Simulation summary

According to DFT-PBE, a two-dimensional (2D) nanosheet of WSSe has a calculated lowest direct band-gap energy E_dir of 1.624 eV.
According to DFT-r2SCAN, SnS2 (I-42d, tetragonal) has a calculated lowest direct band-gap energy E_dir of 2.368 eV. Measurements on SnS2 (CdI2 type, P-3m1) find a smallest direct gap of 2.88 eV (single crystal, forbidden direct transitions, optical absorption).
At the DFT (LDA) level, zavaritskite (BiOF) shows a calculated lowest direct band-gap energy E_dir of 2.962 eV. In experiments on it, the band gap is 3.4 eV.
At the DFT-HSE06 level, Sn2PtS4Se2 (P3m1) shows a calculated lowest direct band-gap energy E_dir of 1.885 eV.
According to PBEsol+D3, AgP2 (P2_1/c, monoclinic) (-1% biaxial strain in the (001) plane) has a calculated lowest direct band-gap energy E_dir of 0.770 eV.
According to PBE0, ordered Ge0.5Si0.5O2 (Cmmm, orthorhombic) (+2% uniaxial strain along [100]) has a calculated lowest direct band-gap energy E_dir of 5.570 eV.
According to DFT-PBEsol, Li6NBr3 (Fm-3m) has a calculated lowest direct band-gap energy E_dir of 2.329 eV.
At the PBE0@PBE level, ZnSiN2 (P3m1, trigonal) (+2.25% biaxial strain in the (0001) plane) shows a calculated lowest direct band-gap energy E_dir of 2.550 eV.
According to GW (G₀W₀@PBE), monoclinic AlNbO4 (C2/m) has a calculated lowest direct band-gap energy E_dir of 5.997 eV.
According to GW (G₀W₀@PBE), h-BN (P6_3/mmc, hexagonal) has a calculated lowest direct band-gap energy E_dir of 4.903 eV. In experiments on BN (hexagonal (layered), P63/mmc), the smallest direct gap is 6.42 eV (film, 300 K, photocurrent excitation spectroscopy).
At the optB88-vdW level, TiO2 (P4_2/nmc, tetragonal) shows a calculated lowest direct band-gap energy E_dir of 2.470 eV. In the lab, TiO2 (anatase, I41/amd) shows a smallest direct gap of 3.5 eV.
At the GW (G₀W₀@LDA) level, KNbO3 (P4mm) (-1.6% biaxial strain in the (001) plane) shows a calculated lowest direct band-gap energy E_dir of 4.158 eV.
According to PBEsol+D3(BJ), α-LiGaO2 (+2.4% uniaxial strain along [11-20]) has a calculated lowest direct band-gap energy E_dir of 3.836 eV. Experiment gives unstrained LiGaO2 (orthorhombic, Pna21) a band gap of 5.6 eV.
At the GW (G₀W₀@PBE) level, tetragonal BaC2 (I4/mmm) shows a calculated lowest direct band-gap energy E_dir of 4.057 eV.
According to HSE06@PBE, ordered Sn0.0625Ge0.0625Si0.875 (P-42m, tetragonal) (+1.6% biaxial strain in the (001) plane, other dimensions held) has a calculated lowest direct band-gap energy E_dir of 0.858 eV.
At the DFT-PBEsol level, HfSiC2 (P6_3mc, hexagonal) shows a calculated lowest direct band-gap energy E_dir of 0.992 eV.